Computed values

H₂KO₃PS (Cm, #8), +3% biaxial strain in the (100) plane | PET-OMat-S+D3(BJ) (machine-learned potential) | cell volume per atom 15 Å³ per atom; vs experiment: unstrained H2KO3PS (Cm): volume = 14.40 Å³/atom (293 K, diffraction)
Ga2AlP3 (Cmc21), Cmc21 order with 56% unlike pairs | r²SCAN (remark: doubtful: it includes the strain energy of another functional's geometry) | energy per atom referenced to the Cmc21-ordered phase with 44% unlike pairs 0.603 meV per atom
AlO₈Sn₂V (I4̄, #82) | PET-MAD-S 1.6 (machine-learned potential) | cell volume per atom 10 Å³ per atom
WC (Fm-3m) | GGA-PBEsol | unit-cell edge length a 4.345 Å | ρ 15.86 g/cm³ | average nearest-neighbor distance 2.173 Å | shortest W–X distance (X in the first shell) 2.173 Å | maximum first-shell W–neighbour separation r_max 2.173 Å; vs experiment: a = 4.266 Å (γ, cubic B1); WC (P-6m2): density = 15.8 g/cm³ (297 K, approximate)
WTe₂ (tungsten(IV) telluride), two-dimensional (2D) nanosheet, +1% biaxial strain in its plane | GGA-PBEsol (remark: without LO-TO splitting) | ω_max(Γ) 247 cm^-1
WN (tungsten mononitride) (P6₃mc, #186), +4.5% biaxial strain in the (0001) plane | GGA-PBEsol | calculated energy band gap 0.0 eV
C54 titanium disilicide, -1% uniaxial strain along [010] | GGA-PBEsol | maximum first-shell Si–neighbour separation r_max 2.766 Å | avg. transverse strain ε_T 0.068 %
ordered Mo₀.₅W₀.₅O₃ (P4mm, #99), -0.8% biaxial strain in the (001) plane | GGA-PBE | lattice strain Δd/d_0 of the (001) planes 1.148 %